First-principles data

Within DFT-LDA, Tm3PbGe (thulium lead germanide) (space group Pm-3m) is found to have a near-Fermi-level density of states (DOS, window half-width ≈ 0.2 eV) of 4.750 states/eV per atom, a near-E_F spin polarization of -93.49 % and a maximum local spin moment of 1.460 μB.

Within r2SCAN+SOC, Sc4SnTe3 (scandium tin telluride) (space group Pm-3m) (lattice parameters set to Sc4GeTe3 values) is found to have a near-Fermi-level density of states (DOS, window half-width ≈ 0.2 eV) of 0.436 states/eV per atom.

Within DFT-LDA, the Mo-Rh-Ni compound Mo3Rh4Ni (space group Cmm2) is found to have a near-Fermi-level density of states (DOS, window half-width ≈ 0.2 eV) of 1.010 states/eV per atom.

Within optPBE-vdW, ZrMoSnS6 (zirconium molybdenum tin sulfide) (space group P3m1) is found to have a near-Fermi-level density of states (DOS, window half-width ≈ 0.2 eV) of 0.234 states/eV per atom.

Within WC, UAgAl (space group P63/mmc) is found to have a near-Fermi-level density of states (DOS, window half-width ≈ 0.2 eV) of 1.383 states/eV per atom, a near-E_F spin polarization of 44.48 % and a maximum local spin moment of 2.183 μB.

cubic NbO3Sr was studied in LAK, where its near-Fermi-level density of states (DOS, window half-width ≈ 0.2 eV) equals 0.246 states/eV per atom.

Within DFT-LDA, the Ti-Al compound TiAl2 (space group Pmmn) is found to have a near-Fermi-level density of states (DOS, window half-width ≈ 0.2 eV) of 0.733 states/eV per atom.

Au2Ga2S3Se (space group R3m) was studied in r2SCAN+D3(BJ), where its near-Fermi-level density of states (DOS, window half-width ≈ 0.2 eV) equals 0.289 states/eV per atom.

Within MS0, Pt2In (space group P63/mmc) (+2% biaxial strain in the (0001) plane) is found to have a near-Fermi-level density of states (DOS, window half-width ≈ 0.2 eV) of 0.393 states/eV per atom, an E(ε) − E(0) of 17.53 meV atom⁻¹ and a direction-averaged in-plane stress σ_ip (positive for tension) of 8.130 GPa.

UPt2Ge2 (uranium platinum germanide) (space group P4/nmm) was studied in HSE, where its near-Fermi-level density of states (DOS, window half-width ≈ 0.2 eV) equals 0.336 states/eV per atom, its near-E_F spin polarization equals 7.35 % and its maximum local spin moment equals 2.104 μB.

Within GGA-PBEsol, ReCo2Si (rhenium cobalt silicide) (space group Fm-3m) (lattice parameters set to MnCo2Si values) is found to have a near-Fermi-level density of states (DOS, window half-width ≈ 0.2 eV) of 1.571 states/eV per atom, a ⟨v_F⟩ of 2.025 10⁵ m/s, a near-E_F spin polarization of -29.17 % and a maximum local spin moment of 0.375 μB.

Within OFR2, B2 IrAl (space group Pm-3m) (+0.75% uniaxial strain along [001]) (remark: doubtful: the average over energy may be far from the value at the Fermi level itself, and can even change the other way) is found to have a near-Fermi-level density of states (DOS, window half-width ≈ 0.2 eV) of 0.325 states/eV per atom.

GeSc2Te (space group P3m1) was studied in OFR2, where its near-Fermi-level density of states (DOS, window half-width ≈ 0.2 eV) equals 0.474 states/eV per atom.

Within GFN1-xTB (tight binding), C3Si7 (space group Cm) is found to have a near-Fermi-level density of states (DOS, window half-width ≈ 0.2 eV) of 0.078 states/eV per atom.

GdPt3Ge (space group P4mm) (on the lattice of ScPt3Ge) was studied in OFR2, where its near-Fermi-level density of states (DOS, window half-width ≈ 0.2 eV) equals 0.428 states/eV per atom, its near-E_F spin polarization equals -7.39 % and its maximum local spin moment equals 6.650 μB.

Within DFT-LDA, P3-type NaS2V (remark: not the ground state) is found to have a near-Fermi-level density of states (DOS, window half-width ≈ 0.2 eV) of 1.034 states/eV per atom, a ⟨v_F⟩ of 0.890 10⁵ m/s, a near-E_F spin polarization of 97.94 % and a maximum local spin moment of 2.135 μB.

the Hf-V-Co compound Hf3VCo4 (space group P4/mmm) (biaxial ε_∥ = -1%, (001) plane) was studied in GGA-PBEsol, where its near-Fermi-level density of states (DOS, window half-width ≈ 0.2 eV) equals 1.208 states/eV per atom, its near-E_F spin polarization equals 3.65 %, its maximum local spin moment equals 0.886 μB, its E(ε) − E(0) equals 1.330 meV atom⁻¹ and its direction-averaged in-plane stress σ_ip (positive for tension) equals -0.183 GPa.

CaCu5-type Co5Y (under uniaxial strain of +0.5% in the [11-20] direction) was studied in GGA-PBEsol, where its near-Fermi-level density of states (DOS, window half-width ≈ 0.2 eV) equals 1.519 states/eV per atom, its near-E_F spin polarization equals -78.24 %, its maximum local spin moment equals 1.570 μB, its E(ε) − E(0) equals 0.156 meV atom⁻¹ and its tension-positive uniaxial stress equals 0.760 GPa. As measured, unstrained Co5Y (P6/mmm) has an ordered moment of 1.72 μB (for Co, polarized neutron diffraction).

Within r²SCAN, ordered Ca0.5Sr0.5ZnSn (space group P-3m1) (lattice parameters set to BaSrZn2Sn2 values) is found to have a near-Fermi-level density of states (DOS, window half-width ≈ 0.2 eV) of 0.238 states/eV per atom.

the Ti-Co-Cu compound TiCo4Cu (space group F-43m) (lattice parameters set to TiCo4Pt values) was studied in rev-vdW-DF2, where its near-Fermi-level density of states (DOS, window half-width ≈ 0.2 eV) equals 1.384 states/eV per atom, its near-E_F spin polarization equals -64.74 % and its maximum local spin moment equals 1.224 μB.

Bi3Ga4P (space group P-43m) was studied in r²SCAN, where its near-Fermi-level density of states (DOS, window half-width ≈ 0.2 eV) equals 0.045 states/eV per atom.

Within DFT-LDA, the Mn-Pb compound Mn3Pb (space group P63/mmc) (pressurized to 2 GPa) is found to have a near-Fermi-level density of states (DOS, window half-width ≈ 0.2 eV) of 1.150 states/eV per atom, a near-E_F spin polarization of -27.15 % and a maximum local spin moment of 3.175 μB.

Within rMS-RPBEl, the Ta-Ag compound TaAg8 (space group I4/mmm) is found to have a near-Fermi-level density of states (DOS, window half-width ≈ 0.2 eV) of 0.394 states/eV per atom.

V2WFe (space group Fm-3m) was studied in r²SCAN, where its near-Fermi-level density of states (DOS, window half-width ≈ 0.2 eV) equals 0.392 states/eV per atom, its shear modulus (VRH average) equals 121.6 GPa, its Young's modulus E in the Hill approximation equals 313.9 GPa, its elastic constant C11 equals 473.5 GPa, its elastic constant C12 equals 138.9 GPa and its elastic constant C44 equals 97.98 GPa.